DFT results

Crystal, Space group, System, Method, Remark, Work function φ [eV], measured
MgAu₂PbSn₂(11-20) surface, R3m, 9.2-Å-thick slab, r2SCAN, -, 4.15, -
ZrRuN₂(11-20) surface, R-3m, 6.6-Å-thick slab, PBEsol, -, 4.19, -
TiMoN₂(10-10) surface, P-3m1, 12.3-Å-thick slab, PBE, -, 3.81, -
GeC(11-20) surface, R-3m, 6.5-Å-thick slab, PBE, -, 4.63, -
B27-TiB(001) surface, -, 9.1-Å-thick slab, PBEsol, -, 3.72, -
KNi₂Se₂(100) surface, I4/mmm, 3.9-Å-thick slab, r2SCAN, -, 4.47, -
WVSe₄, -, isolated sheet, PBE, -, 5.24, -
MoCrC₂(10-10) surface, P-3m1, 9.7-Å-thick slab, PBEsol, doubtful, 4.61, -
TiWN(11-20) surface, P3m1, 7.5-Å-thick slab, PBEsol, -, 3.67, -
TaNiAl₂(100) surface, I-4m2, 5.6-Å-thick slab, WC, -, 4.38, -
NiCu, -, "film with its surfaces parallel to the (101) planes, thickness ≈ 8 Å, indexed as {111} in the underlying cubic cell, Ag substituted for the outermost Cu", PBE, -, 4.60, -
TiMoC(11-20) surface, P3m1, 7.5-Å-thick slab, optB86b-vdW, -, 3.78, -
Al₂PSb(11-20) surface, R3m, 6.2-Å-thick slab, PBE, doubtful, 4.89, -
WSiC2, P63mc, "(10-10) surface, 5.4 Å film", PBE, -, 4.67, -
1T-TiTe2, P-3m1, "sheet, 3 layers", vdW-DF-cx, -, 4.97, "TiTe2 (1T-CdI2 type, P-3m1): work function = 5.5 eV ((001) face, very-low-energy electron diffraction)"
HfVS₄, C2/m, "isolated sheet, 2-layer-thick film", PBE+D3(BJ), -, 5.84, -